- tetragonal SrZn2InSi in I4mm, No. 107: HSE12s electronic DOS in a window of about ±0.2 eV centered on the Fermi energy 0.188 states/eV per atom
- tetragonal MoO2, shear strain of +3.6% between the [110] and [001] directions: optB88-vdW electronic DOS in a window of about ±0.2 eV centered on the Fermi energy 0.438 states/eV per atom, spin polarisation of the electronic states near the Fermi level 36.28 %, largest single-site spin moment (m_max) 1.802 μ_B
- orthorhombic Ba2CuPtGe6 in Amm2, No. 38: PBEsol electronic DOS in a window of about ±0.2 eV centered on the Fermi energy 0.319 states/eV per atom, Voigt–Reuss–Hill shear modulus 45.00 GPa, Young's modulus E in the Hill approximation 113.0 GPa, ν_H 0.255, polycrystalline longitudinal sound velocity 4.208 km s⁻¹, aggregate shear-wave velocity V_S 2.412 km s⁻¹
- tetragonal Hf2CuGe in P4/mmm, No. 123: rSCAN electronic DOS in a window of about ±0.2 eV centered on the Fermi energy 0.695 states/eV per atom, average Fermi velocity 3.478 10⁵ m/s
- Ta in Im-3m, +2.4% uniaxial strain along [111], other dimensions held: MS-PBEl electronic DOS in a window of about ±0.2 eV centered on the Fermi energy 1.372 states/eV per atom, average Fermi velocity 5.883 10⁵ m/s, orientationally averaged unscreened plasma frequency 8.920 eV, bare in-plane plasma frequency ω_p,ab 8.919 eV, intraband plasma frequency ω_p (E ∥ c) 8.921 eV, directionally averaged resistivity–mean free path product 4.203 10⁻¹⁶ Ω m² [measured: unstrained Ta (Im-3m): plasma energy 7.2 eV (295 K, Drude fit), plasma energy 6.2 eV]
- tetragonal Sc3CoPt2 in P4/mmm, No. 123: HSE06 electronic DOS in a window of about ±0.2 eV centered on the Fermi energy 0.352 states/eV per atom, spin polarisation of the electronic states near the Fermi level 26.86 %, largest single-site spin moment (m_max) 1.732 μ_B
- AgCuSb in F-43m, -1.5% biaxial strain in the (001) plane: BEEF-vdW electronic DOS in a window of about ±0.2 eV centered on the Fermi energy 0.366 states/eV per atom, average Fermi velocity 9.208 10⁵ m/s, E_strain 1.729 meV atom⁻¹, direction-averaged in-plane stress σ_ip (positive for tension) -0.975 GPa
- trigonal Rb2AlF6 in P-3m1, No. 164: WC electronic DOS in a window of about ±0.2 eV centered on the Fermi energy 1.605 states/eV per atom, Voigt–Reuss–Hill shear modulus 11.25 GPa, Young's modulus E in the Hill approximation 29.66 GPa, single-crystal elastic constant C11 53.79 GPa, single-crystal elastic constant C12 23.82 GPa, single-crystal elastic constant C13 17.73 GPa